## Na2PmYTe4 in P2/m
HSE06 hybrid DFT results
remark: 4f levels left out
computed smallest direct band-gap energy E<sub>g</sub>,dir: 1.75 eV
computed energy gap including spin-orbit interaction: 1.46 eV
computed smallest same-k valence-to-conduction gap with SOC: 1.46 eV

## seleninyl fluoride in Pca2<sub>1</sub>, orthorhombic
HSE06 hybrid DFT results
computed smallest direct band-gap energy E<sub>g</sub>,dir: 5.50 eV
computed energy gap including spin-orbit interaction: 5.48 eV

## C-type aluminum metaphosphate
r2SCAN meta-GGA results
computed smallest direct band-gap energy E<sub>g</sub>,dir: 6.78 eV

## Sc<sub>2</sub>CrIrO<sub>8</sub> in Cmmm, orthorhombic
HSE06 hybrid DFT results
computed smallest direct band-gap energy E<sub>g</sub>,dir: 1.06 eV

## CsScVBr<sub>6</sub> in P312, trigonal
r²SCAN+U+rVV10 results
computed smallest direct band-gap energy E<sub>g</sub>,dir: 2.23 eV

## Mn<sub>5</sub>O<sub>8</sub> in C2/m, monoclinic
HSE06 hybrid DFT results
computed smallest direct band-gap energy E<sub>g</sub>,dir: 2.98 eV

## SrCa<sub>2</sub>MnBr<sub>8</sub> in P2/m, monoclinic
HSE06 hybrid DFT results
computed smallest direct band-gap energy E<sub>g</sub>,dir: 5.22 eV

## Ga2Si2O7 in P21/c
GW (G₀W₀@r²SCAN) results
computed smallest direct band-gap energy E<sub>g</sub>,dir: 7.20 eV
Z(VBM): 0.80
Z<sub>CBM</sub>: 0.86
computed energy gap including spin-orbit interaction: 7.10 eV
computed smallest same-k valence-to-conduction gap with SOC: 7.20 eV

## FrTlCl<sub>3</sub> in Fm-3m, cubic
r²SCAN+rVV10 results
computed smallest direct band-gap energy E<sub>g</sub>,dir: 1.71 eV
computed energy gap including spin-orbit interaction: 1.09 eV
computed smallest same-k valence-to-conduction gap with SOC: 1.71 eV

## C<sub>5</sub>H<sub>2</sub>N<sub>2</sub>O<sub>6</sub>U in C2/c, monoclinic
HSE06 hybrid DFT results
computed smallest direct band-gap energy E<sub>g</sub>,dir: 3.61 eV
computed energy gap including spin-orbit interaction: 3.53 eV
computed smallest same-k valence-to-conduction gap with SOC: 3.53 eV

## GeVO<sub>4</sub> in I4<sub>1</sub>md, tetragonal
HSE06 hybrid DFT results
computed smallest direct band-gap energy E<sub>g</sub>,dir: 2.88 eV

## tetragonal BeHgTe2 in I-42d
GW (G₀W₀@r²SCAN) results
computed smallest direct band-gap energy E<sub>g</sub>,dir: 2.08 eV
Z(VBM): 0.78
Z<sub>CBM</sub>: 0.79
computed energy gap including spin-orbit interaction: 1.79 eV
computed smallest same-k valence-to-conduction gap with SOC: 1.79 eV

## monoclinic ScAgCaTe3 in C2/m
HSE06 hybrid DFT results
computed smallest direct band-gap energy E<sub>g</sub>,dir: 0.89 eV
computed energy gap including spin-orbit interaction: 0.57 eV
computed smallest same-k valence-to-conduction gap with SOC: 0.84 eV

## Ra2CdNpO6 in Fm-3m
HSE06 hybrid DFT results
computed smallest direct band-gap energy E<sub>g</sub>,dir: 3.68 eV

## C11H13NO in P21
HSE06 hybrid DFT results
computed smallest direct band-gap energy E<sub>g</sub>,dir: 4.78 eV
computed energy gap including spin-orbit interaction: 4.70 eV

## Y<sub>2</sub>Sc<sub>4</sub>Se<sub>9</sub> in P-3c1, trigonal
HSE06 hybrid DFT results
computed smallest direct band-gap energy E<sub>g</sub>,dir: 2.39 eV
computed energy gap including spin-orbit interaction: 2.15 eV
computed smallest same-k valence-to-conduction gap with SOC: 2.27 eV

## Na<sub>3</sub>NdAc<sub>2</sub>Te<sub>6</sub> in C2/m, monoclinic
HSE06 hybrid DFT results
remark: 4f levels left out
computed smallest direct band-gap energy E<sub>g</sub>,dir: 2.20 eV
computed energy gap including spin-orbit interaction: 1.83 eV
computed smallest same-k valence-to-conduction gap with SOC: 1.99 eV

## K<sub>2</sub>FeSnCl<sub>6</sub> in P-1, triclinic
HSE06 hybrid DFT results
computed smallest direct band-gap energy E<sub>g</sub>,dir: 3.58 eV
computed energy gap including spin-orbit interaction: 3.46 eV

## C48H26S2 in C2
HSE06 hybrid DFT results
computed smallest direct band-gap energy E<sub>g</sub>,dir: 2.71 eV
computed energy gap including spin-orbit interaction: 2.70 eV

## manganese selenide in R-3m, rhombohedral
r2SCAN meta-GGA results
computed smallest direct band-gap energy E<sub>g</sub>,dir: 1.79 eV
expt.: MnSe (F-43m): band gap 3.4 eV (film)

## BiCrNbO<sub>6</sub> in Cmm2, orthorhombic
HSE06 hybrid DFT results
computed smallest direct band-gap energy E<sub>g</sub>,dir: 1.40 eV
computed energy gap including spin-orbit interaction: 0.96 eV

## Ce<sub>3</sub>O<sub>4</sub>Br in Cmcm, orthorhombic
HSE06 hybrid DFT results
computed smallest direct band-gap energy E<sub>g</sub>,dir: 2.85 eV

## Zr<sub>3</sub>Pd<sub>3</sub>Bi<sub>4</sub> in I-43d, cubic
HSE06 hybrid DFT results
computed smallest direct band-gap energy E<sub>g</sub>,dir: 1.01 eV
computed energy gap including spin-orbit interaction: 0.64 eV
computed smallest same-k valence-to-conduction gap with SOC: 0.86 eV

## Rb<sub>2</sub>ScNp<sub>3</sub>O<sub>12</sub> in C2/m, monoclinic
r²SCAN+U results
computed smallest direct band-gap energy E<sub>g</sub>,dir: 1.51 eV
computed energy gap including spin-orbit interaction: 1.09 eV

## MnGe2Br6 in C2/m
HSE06 hybrid DFT results
computed smallest direct band-gap energy E<sub>g</sub>,dir: 3.33 eV

## KCu<sub>2</sub>SnF<sub>8</sub> in P-1, triclinic
HSE06 hybrid DFT results
computed smallest direct band-gap energy E<sub>g</sub>,dir: 0.50 eV

## CaCuF<sub>4</sub> in Cmc2<sub>1</sub>, orthorhombic
HSE06 hybrid DFT results
computed smallest direct band-gap energy E<sub>g</sub>,dir: 4.81 eV

## Li<sub>3</sub>PuO<sub>4</sub> in I4/mmm, tetragonal
r2SCAN meta-GGA results
computed smallest direct band-gap energy E<sub>g</sub>,dir: 1.17 eV
computed energy gap including spin-orbit interaction: 0.77 eV

## Np<sub>2</sub>PuF<sub>11</sub> in Ibam, orthorhombic
r²SCAN+U results
computed smallest direct band-gap energy E<sub>g</sub>,dir: 0.51 eV
computed energy gap including spin-orbit interaction: 0.33 eV

## FrK<sub>2</sub>Ag<sub>3</sub>Bi<sub>2</sub> in R-3m, rhombohedral
HSE06 hybrid DFT results
computed smallest direct band-gap energy E<sub>g</sub>,dir: 1.46 eV
computed energy gap including spin-orbit interaction: 1.04 eV
computed smallest same-k valence-to-conduction gap with SOC: 1.04 eV

## Ca3HgCl8 in R-3m
HSE06 hybrid DFT results
computed smallest direct band-gap energy E<sub>g</sub>,dir: 3.65 eV
computed energy gap including spin-orbit interaction: 3.61 eV
computed smallest same-k valence-to-conduction gap with SOC: 3.61 eV

## KTbTeSe in R3m, rhombohedral
HSE06 hybrid DFT results
remark: 4f levels left out
computed smallest direct band-gap energy E<sub>g</sub>,dir: 2.95 eV
computed energy gap including spin-orbit interaction: 1.76 eV
computed smallest same-k valence-to-conduction gap with SOC: 2.83 eV